Pt3Al in I4/mcm
functional: optB86b-vdW
volume: 14.9 Å^3/atom

CaFe2O4-type strontium indate, -1.6% biaxial strain in the (001) plane
functional: DFT-PBEsol
volume: 12.9 Å^3/atom
lab value: unstrained SrIn2O4 (Pnma): volume 13.10 Å³/atom (diffraction)

fcc aluminum, -1.2% uniaxial strain along [111]
functional: OFR2
volume: 15.8 Å^3/atom
lab value: unstrained Al (Fm-3m): volume 16.41 Å³/atom (diffraction)

Ca2 O5 Zn3 in R3m
functional: DFT-PBEsol
volume: 13.8 Å^3/atom

MoAs₂ (molybdenum diarsenide) in C2/m, -0.8% biaxial strain in the (001) plane
functional: PET-MAD-S 1.6 (machine-learned potential)
volume: 17.0 Å^3/atom
lab value: unstrained MoAs2 (C2): volume 16.77 Å³/atom (diffraction)

Nb5 Ti1 in Cmmm, at 7.5 GPa
functional: BEEF-vdW
volume: 17.2 Å^3/atom

Pt1 Rh2 Ru1 in I-4m2
functional: SevenNet-0 (machine-learned potential)
volume: 14.5 Å^3/atom

Hg2STe in P-4m2, +2% biaxial strain in the (001) plane
functional: r²SCAN+rVV10
volume: 30.4 Å^3/atom

MoSi2-type Ti2Zn in I4/mmm
functional: hybrid DFT (HSE06)
volume: 16.2 Å^3/atom

C15 Cr₂Zr in Fd-3m
functional: DFT-PBEsol
volume: 14.6 Å^3/atom
lab value: volume 15.65 Å³/atom (diffraction)

La2 Mg2 Pd1 in I4/mmm, +3% biaxial strain in the (001) plane
functional: PET-MAD-S 1.6 (machine-learned potential)
volume: 27.3 Å^3/atom

cubic triniobium tin, +2% uniaxial strain along [111]
functional: DFT (LDA)
volume: 18.1 Å^3/atom
lab value: unstrained Nb3Sn (Pm-3n): volume 18.64 Å³/atom (diffraction)

Cu1 Mo3 Ti4 in Pmmm
functional: DFT-PBEsol
volume: 15.0 Å^3/atom

Ga2 S1 Se2 in Imm2
functional: r²SCAN+D4
volume: 23.7 Å^3/atom

AlNbO₄ (aluminium niobate) in Pnc2, +1.6% uniaxial strain along [100]
functional: vdW-DF-cx
volume: 10.2 Å^3/atom

Ag3Au5 in Amm2
functional: r²SCAN+SOC
volume: 17.3 Å^3/atom

B1 Ca1 N1 Pt1 in P4/nmm
functional: DFT (LDA)
volume: 13.0 Å^3/atom

Mo3 Ti1 in Cmcm
functional: PET-OMat-S (machine-learned potential)
volume: 15.7 Å^3/atom

Mn2B in I4/mcm
functional: PET-OMat-S (machine-learned potential)
volume: 8.8 Å^3/atom
lab value: volume 9.29 Å³/atom (diffraction)

AgLaZnIn2 in I4mm
functional: DFT (r2SCAN)
volume: 23.5 Å^3/atom

C1 Ge1 Sn6 in P3m1
functional: hybrid DFT (HSE06)
volume: 28.4 Å^3/atom

Al3 As2 Ga1 Se1 Sn1 in Cm
functional: DFT-PBEsol
volume: 24.7 Å^3/atom

cubic Laves phase NbCr₂, +1.2% uniaxial strain along [110]
functional: DFT-PBEsol
volume: 13.6 Å^3/atom
lab value: unstrained NbCr2 (Fd-3m): volume 14.13 Å³/atom (diffraction)

Pt1 Se8 Sn1 Zr2 in P3m1, +2% biaxial strain in the (0001) plane
functional: BEEF-vdW
volume: 28.0 Å^3/atom

K2 O8 Pb1 Se2 in R-3m, -2.4% biaxial strain in the (11-20) plane
functional: PET-OMat-S+D3(BJ) (machine-learned potential)
volume: 15.2 Å^3/atom

Al6 Nb2 Ni3 Rh1 in I4mm
functional: PET-OMat-S (machine-learned potential)
volume: 13.9 Å^3/atom

Ga3 Li1 Sc2 in P3m1
functional: DFT-PBEsol
volume: 17.3 Å^3/atom

NiRe₂O₈ (nickel perrhenate) in P-3m1, +3% biaxial strain in the (0001) plane
functional: SCAN+rVV10
volume: 14.6 Å^3/atom

MnGa in P213
functional: AM05
volume: 13.0 Å^3/atom

Al3 Mn1 Rh2 in P4/mmm
functional: DFT-PBEsol
volume: 12.9 Å^3/atom

Ga1 Mn1 V1 in I4mm, -1.5% uniaxial strain along [001]
functional: DFT (LDA)
volume: 11.9 Å^3/atom

Ba1 Ca2 O3 in Immm
functional: MACE-MPA-0 (machine-learned potential)
volume: 17.5 Å^3/atom